Calculated properties

compound, space group, theory, remark, result, experiment
ST12 Ge, -, r2SCAN, -, mean atomic volume 20.9 A^3/atom, volume 20.45 Å³/atom (diffraction)
orthorhombic Co5Mo, Cmmm, PBEsol, doubtful, ρ_calc 9.865 g/cm3; lattice constant b 10.57 Å, -